Q: What does GGA-PBEsol give for CuLi3 [Fm-3m] (remark: without LO-TO splitting)?
A: The top optical phonon is 384 cm⁻¹.

Task: estimate the r²SCAN result for Ga3InAs3Sb [Pm] (at the lattice parameters of InGa3P3Sb) (remark: without LO-TO splitting).
Answer: top optical phonon 278 cm⁻¹

Q: What does GGA-PBEsol give for Zn2Be2S3Te [Amm2] (under an applied pressure of 4 GPa) (remark: without LO-TO splitting)?
A: The top optical phonon is 585 cm⁻¹.

Q: What does r²SCAN give for CaCdO2 [Pnma] (remark: without LO-TO splitting)?
A: The top optical phonon is 598 cm⁻¹.

Q: What does r²SCAN give for SnGe6Pb [R3m] (remark: without LO-TO splitting)?
A: The top optical phonon is 264 cm⁻¹.

Q: What does CHGNet 0.3.0 (machine-learned potential) give for LiTa2 [P21/m] (under an applied pressure of 5 GPa) (remark: doubtful: it relaxed to a cell whose proportions differ from the given one's by over 8%; without LO-TO splitting)?
A: The top optical phonon is 406 cm⁻¹.

Task: estimate the PET-OMAD-S (machine-learned potential) result for Zr2S [P63/mmc] (remark: without LO-TO splitting).
Answer: top optical phonon 324 cm⁻¹

Q: What does HSE give for PtGe2 (platinum digermanide) [Pnnm] (+3.6% uniaxial deformation along [001]) (remark: without LO-TO splitting)?
A: The top optical phonon is 246 cm⁻¹.

Task: estimate the GGA-PBEsol result for Be2HgCdTe4 [P3m1] (remark: without LO-TO splitting).
Answer: top optical phonon 479 cm⁻¹

Task: estimate the GGA-PBEsol result for WHf2 [I4/mmm] (remark: without LO-TO splitting).
Answer: top optical phonon 151 cm⁻¹

In experiments on La2O3 (P-3m1), the highest zone-centre phonon is 408 cm⁻¹ (single crystal, Raman spectroscopy).
Q: What does GGA-PBEsol give for hexagonal La2O3 [P-3m1] (remark: without LO-TO splitting)?
A: The top optical phonon is 439 cm⁻¹.

Q: What does PET-MAD-S 1.6 (machine-learned potential) give for MgB2SiO6 [R-3] (remark: without LO-TO splitting)?
A: The top optical phonon is 1245 cm⁻¹.